Computed values

According to HISS, RhBaAsO6 [P312] has a mean atomic volume of 13.9 A^3/atom.
At the DFT-r2SCAN level, Sn4Ca4Sr3Ba [Pm] shows a mean atomic volume of 35.8 A^3/atom.
At the DFT (LDA) level, Zr3Al [P-6m2] shows a mean atomic volume of 20.6 A^3/atom. In experiments on Zr3Al (Pm-3m), the volume is 21.18 Å³/atom (diffraction).
According to vdW-DF3-opt2, SrSi2-type barium silicide (+0.5% uniaxial strain along [001]) has a mean atomic volume of 25.4 A^3/atom. When unstrained BaSi2 (P-3m1) is measured, the volume is 25.20 Å³/atom (diffraction).
According to r²SCAN-L, Zn2Pt6N [Fm-3m] has a mean atomic volume of 14.8 A^3/atom.
At the DFT-PBEsol level, InFeLa3 [P4mm] shows a mean atomic volume of 27.9 A^3/atom.
According to DFT-PBEsol, Pb4K3CsO6 [R3] has a mean atomic volume of 22.7 A^3/atom.
At the AM05 level, rock salt scandium monophosphide shows a mean atomic volume of 18.1 A^3/atom. In experiments on ScP (Fm-3m), the volume is 18.74 Å³/atom (diffraction).
According to DFT-PBEsol, stannite-type copper manganese tin selenide has a mean atomic volume of 22.8 A^3/atom.
According to SCAN+rVV10, Cd2STe [Pmn21] (at 1.5 GPa) has a mean atomic volume of 28.5 A^3/atom.
At the PET-OMAD-S (machine-learned potential) level, Au5Ta [C2/m] (at 9 GPa) shows a mean atomic volume of 16.3 A^3/atom.
According to DFT-PBEsol, PbMgSe2 [P-3m1] has a mean atomic volume of 24.5 A^3/atom.